DFT results

[DFT (PBE)] AlGa₂InO₆ in R3, #146 (remark: doubtful): hole effective mass mh* harmonically averaged over directions = 1.666 m0
[PBE+D3(BJ)] MoSTe in P3m1, Sb substituting for Te (site 3 of 4), 1 in 12: computed energy of the lowest unoccupied state relative to the highest occupied state = 0.000 eV
[DFT (PBEsol)] LaNaO₁₂Sr₂Ti₄ in P-42m, #111: computed max. energy gap near EF = 1.785 eV, computed energy of the lowest unoccupied state relative to the highest occupied state = 1.785 eV
[PBE+D3(BJ)] S₂W in Cm, #8: atomic volume = 17 Å³/atom [experiment: S2W (R3m): volume = 17.74 Å³/atom (diffraction)]